{"formula": "KAgIn2S4", "sg": "I-4", "xc": "DFT-PBE", "a-axis length [Å]": 6.527, "unit cell dimension c [Å]": 10.52}
{"formula": "Pt2Pd2GeSi3", "sg": "Pm", "case": "Au substituting for Pt (next to 3 Ge, 4 Pd and 3 Si), 12.5% Au", "xc": "DFT-r2SCAN", "a-axis length [Å]": 5.661, "cell parameter along the b axis [Å]": 3.580, "unit cell dimension c [Å]": 12.16, "doped-site bond distance d_avg, averaged over the 10 nearest neighbours [Å]": 2.740, "ΔV_atom/V_atom [%]": 0.799}
{"formula": "Sb2SeTe2", "sg": "R3m", "case": "free-standing 2D crystal, 1-layer slab", "xc": "HSE06@PBE", "computed E_g [eV]": 1.18, "expt.": "bulk Sb2SeTe2 (R-3m): band gap = 0.34 eV (296 K, optical transmission)"}
{"formula": "HfGe2SiO8", "sg": "P2", "case": "V_Ge× center (site 2 of 2), pure-element reservoirs, 24-atom supercell", "xc": "DFT-PBE", "formation energy E_f [eV]": 9.79}
{"formula": "wurtzite MgSe", "sg": "P63mc", "case": "(10-10) surface, 7.3 Å film", "xc": "PBE+D3(BJ)", "ionisation energy [eV]": 6.29}
{"formula": "W4Mo", "sg": "R-3m", "case": "(0001)-oriented surface, d_slab = 13.7 Å", "xc": "PW91", "density of states N(E) averaged over approximately E_F ± 0.2 eV [states/eV per atom]": 0.574}
{"formula": "InGa2PAs2", "sg": "Imm2", "case": "(100) surface, 6.1 Å film", "xc": "DFT-PBE", "EA [eV]": 4.60}
{"formula": "RuIrO4", "sg": "P-42_1m", "case": "Sb_Ir center, 1 in every 4 substituted", "xc": "DFT-r2SCAN", "a-axis length [Å]": 4.521, "unit cell dimension c [Å]": 6.304, "doped-site bond distance d_avg, averaged over the 6 nearest neighbours [Å]": 1.996, "ΔV_atom/V_atom [%]": 1.385}
{"formula": "Na2LiN3C3O3", "sg": "Cm", "xc": "PW91", "remark": "doubtful: it includes the strain energy of another functional's geometry", "formation enthalpy [eV atom⁻¹]": -1.01}
{"formula": "WMoCuAl5", "sg": "P4/mmm", "xc": "DFT-PBEsol", "density of states N(E) averaged over approximately E_F ± 0.4 eV [states/eV per atom]": 0.167}
{"formula": "InGaSe2", "sg": "R3m", "case": "sheet, 2 layers", "xc": "DFT (LDA)", "cleavage energy [J/m^2]": 0.17}
{"formula": "orthorhombic WP", "case": "(100)-oriented surface, d_slab = 5.7 Å", "xc": "MACE-MPA-0 (machine-learned potential)", "surface energy [J/m^2]": 2.27}